Calculated properties

- orthorhombic tungsten diphosphide: DFT (r2SCAN) density of states within about 0.2 eV of the Fermi level 0.166 states/eV per atom
- Bi₂TiZr₃P₂ (P3m1, no. 156): rev-vdW-DF2 density of states within about 0.2 eV of the Fermi level 0.360 states/eV per atom
- Sc₂C (discandium carbide) (P6₃/mmc, no. 194): DFT (r2SCAN) density of states within about 0.2 eV of the Fermi level 0.636 states/eV per atom, Drude plasma energy (mean over directions) 1.908 eV, Drude plasma energy (in the basal plane) 2.223 eV, Drude plasma energy (along c) 1.018 eV, resistivity times mean free path, ρλ (mean over directions) 27.05 10⁻¹⁶ Ω m², resistivity times mean free path, ρλ (in the basal plane) 20.06 10⁻¹⁶ Ω m²
- BaYPt2 (P4/mmm), on the lattice of CaYPt2: OFR2 density of states within about 0.2 eV of the Fermi level 0.377 states/eV per atom, mean Fermi velocity 6.618 10⁵ m/s
- NaS₃ (sodium hexasulfide) (Imm2, no. 44): DFT (PBEsol) density of states within about 0.2 eV of the Fermi level 0.149 states/eV per atom
- HfNb2RuN4 (P3m1): WC density of states within about 0.2 eV of the Fermi level 0.301 states/eV per atom
- RhW (Pmma, no. 51), biaxial ε∥ = -1.2%, (010) plane: MN15-L density of states within about 0.2 eV of the Fermi level 0.696 states/eV per atom, mean Fermi velocity 5.479 10⁵ m/s
- Al₂CuNiCo (P3m1, no. 156): OFR2 density of states within about 0.2 eV of the Fermi level 0.565 states/eV per atom
- ZrAgInSn (Pmmm): r2SCAN+SOC density of states within about 0.2 eV of the Fermi level 0.345 states/eV per atom, mean Fermi velocity 6.426 10⁵ m/s
- GaMoNbSc (P4mm, no. 99), biaxial ε∥ = +0.5%, (110) plane: optB88-vdW density of states within about 0.2 eV of the Fermi level 0.721 states/eV per atom, mean Fermi velocity 3.027 10⁵ m/s, energy relative to the unstrained cell 0.500 meV/atom, mean in-plane stress, positive in tension 0.904 GPa
- Pt3Cu2 (R-3m), at 8 GPa: DFT (PBEsol) density of states within about 0.2 eV of the Fermi level 0.803 states/eV per atom
- AlZn₂ (C2/m, no. 12): r2SCAN+SOC density of states within about 0.2 eV of the Fermi level 0.290 states/eV per atom
- CuSr₂O₂F₂ (I4/mmm, no. 139): optB86b-vdW+U density of states within about 0.2 eV of the Fermi level 0.101 states/eV per atom
- AlCuMo (Fmmm, no. 69): DFT-LDA density of states within about 0.2 eV of the Fermi level 0.510 states/eV per atom
- Sn₃NiSr (I4mm, no. 107): WC density of states within about 0.2 eV of the Fermi level 0.350 states/eV per atom
- TaTi₅ (P6̄2m, no. 189): HSEsol+SOC density of states within about 0.2 eV of the Fermi level 0.949 states/eV per atom
- ZrAuZn4 (P6/mmm), -0.8% biaxial strain in the (11-20) plane: DFT (PBEsol) density of states within about 0.2 eV of the Fermi level 0.393 states/eV per atom, energy relative to the unstrained cell 1.433 meV/atom, mean in-plane stress, positive in tension -1.915 GPa
- Mo5IrAl2 (P-4m2): vdW-DF2 density of states within about 0.2 eV of the Fermi level 0.660 states/eV per atom
- Sn₃Ag (R3̄m, no. 166): optB88-vdW density of states within about 0.2 eV of the Fermi level 0.572 states/eV per atom, mean Fermi velocity 9.383 10⁵ m/s
- Al₆ScY₂ (P6/mmm, no. 191), cell parameters taken from Y₂ScGa₆: DFT-LDA (remark: doubtful) density of states within about 0.2 eV of the Fermi level 0.547 states/eV per atom
- Ti2RuSi2 (Immm), +0.8% biaxial strain in the (001) plane: DFT (PBEsol) density of states within about 0.2 eV of the Fermi level 0.684 states/eV per atom, energy relative to the unstrained cell 2.623 meV/atom, mean in-plane stress, positive in tension 3.498 GPa
- GaZnNiCo (I4̄m2, no. 119): DFT (PBEsol) density of states within about 0.2 eV of the Fermi level 0.651 states/eV per atom, mean Fermi velocity 3.430 10⁵ m/s
- Al₄W₂Sc (I4/mmm, no. 139): DFT (PBEsol) density of states within about 0.2 eV of the Fermi level 0.483 states/eV per atom, shear modulus (Hill average) 95.77 GPa, Young's modulus (Hill average) 237.9 GPa, elastic constant C11 262.2 GPa, elastic constant C12 113.0 GPa, elastic constant C13 67.70 GPa
- Ir₂La (Fd3̄m, no. 227), cell parameters taken from NdIr₂: AM05+U density of states within about 0.2 eV of the Fermi level 0.569 states/eV per atom
- hexagonal tricobalt nitride, biaxial ε∥ = -2.25%, (112̄0) plane: hybrid DFT (HSE06) (remark: doubtful: the cell isn't fully relaxed) density of states within about 0.2 eV of the Fermi level 0.276 states/eV per atom, spin polarisation near the Fermi level -21.49 %, largest spin moment on one atom 2.229 μB, energy relative to the unstrained cell 26.50 meV/atom, mean in-plane stress, positive in tension -3.145 GPa
- ZnCo₂Y₃ (P4/mmm, no. 123): DFT (PBEsol) density of states within about 0.2 eV of the Fermi level 0.631 states/eV per atom, spin polarisation near the Fermi level 1.72 %, shear modulus (Hill average) 39.87 GPa, Young's modulus (Hill average) 103.1 GPa, elastic constant C11 152.4 GPa, elastic constant C12 47.28 GPa
- AlB2-type Zn₂Sc: DFT-LDA density of states within about 0.2 eV of the Fermi level 0.708 states/eV per atom, mean Fermi velocity 4.605 10⁵ m/s
- ZrNi2Si2 (I4/mmm), at 10 GPa: PBEsol+SOC density of states within about 0.2 eV of the Fermi level 0.574 states/eV per atom
- GaAg₂Ca₃ (P4/mmm, no. 123): DFT (r2SCAN) density of states within about 0.2 eV of the Fermi level 0.569 states/eV per atom, Drude plasma energy (mean over directions) 5.280 eV, Drude plasma energy (in the basal plane) 5.695 eV, Drude plasma energy (along c) 4.335 eV, resistivity times mean free path, ρλ (mean over directions) 13.74 10⁻¹⁶ Ω m², resistivity times mean free path, ρλ (in the basal plane) 11.80 10⁻¹⁶ Ω m²
- Zr2Ru3PdSi3 (Amm2): MS-PBEl density of states within about 0.2 eV of the Fermi level 0.648 states/eV per atom
- Ga₅P₄Bi (R3m, no. 160): MS0 density of states within about 0.2 eV of the Fermi level 0.086 states/eV per atom
- L12 Pt₃Fe (Pm3̄m, no. 221), ε = +3% along [110], all other strain components zero: DFT (PBEsol) (remark: not the ground state) density of states within about 0.2 eV of the Fermi level 1.154 states/eV per atom, mean Fermi velocity 3.032 10⁵ m/s, spin polarisation near the Fermi level -41.68 %, largest spin moment on one atom 3.314 μB, energy relative to the unstrained cell 14.49 meV/atom, uniaxial stress, positive in tension 10.18 GPa; vs measured: unstrained Pt3Fe (Pm-3m): ordered moment = 3.3 μB (for Fe, neutron diffraction)